Simulation summary

Formula & Symmetry & System & Method & Remark & Result & lab value \\
\hline
beta-silicon nitride & P63/m & S substituting for N (site 1 of 2), 1 of 16 replaced & revTPSS & doubtful & total spin moment per cell 0.367 μB; largest single-site spin moment (m_max) 0.021 μB & - \\
rutile-type silica & - & - & PBE & - & calculated lowest direct bandgap 5.368 eV & optical gap 8.75 eV (single crystal, 290 K, optical absorption threshold) \\
zinc metagermanate ilmenite & - & neutral antisite Zn on the Ge sublattice, cell size N_atoms = 40 & PBE0@PBE & - & calculated widest DOS gap near the Fermi level E_F 3.353 eV; calculated gap between the highest occupied and lowest unoccupied levels 1.411 eV; total spin moment per cell 2 μB; largest single-site spin moment (m_max) 0.180 μB & - \\
4H-tin diselenide & P63mc & two-dimensional crystal, 2 ML & PBE+D3(BJ) & - & cleavage energy E_cl 0.4 J/m2 & - \\
orthorhombic tantalum pentoxide (Ta2O5) & Cmmm & (010) facet, d_slab = 19.5 Å & BLYP & doubtful: it includes the strain energy of another functional's geometry & surface formation energy 0.4 J/m2 & - \\
monoclinic magnesium metasilicate (MgSiO3) & C2/m & (100) facet, d_slab = 5.2 Å & PBEsol & - & calculated E_gap 2.9 eV & bulk MgSiO3 (enstatite, Pbca): band gap 8.8 eV (300 K, normal-incidence specular reflectance) \\
Pd2GeSi & Pmn21 & - & r2SCAN & - & a-axis length 3.465 Å; unit-cell parameter b 5.746 Å; c 6.214 Å & - \\
Cu3Au-type LiAu3 & - & (111) facet, d_slab = 4.6 Å & PBE & - & work function 4.5 eV & - \\
monoclinic Ti3SrBa2O9 & Pm & Sc substituting for Ti (site 1 of 2), 1 of 6 replaced & PBEsol & - & calculated widest DOS gap near the Fermi level E_F 2.100 eV; calculated gap between the highest occupied and lowest unoccupied levels 0.000 eV & - \\
orthorhombic Cs3BrI2 & Cmmm & (100) facet, d_slab = 12.6 Å & PBEsol & - & surface formation energy 0.1 J/m2 & - \\
CaMgS2 & R-3m & (11-20) surface, 3.8 Å film & PBEsol & - & IP 5.1 eV & - \\
rhombohedral ZnMgSe2 & R3m & (11-20) facet, d_slab = 8.2 Å & PBEsol & - & surface formation energy 0.4 J/m2 & - \\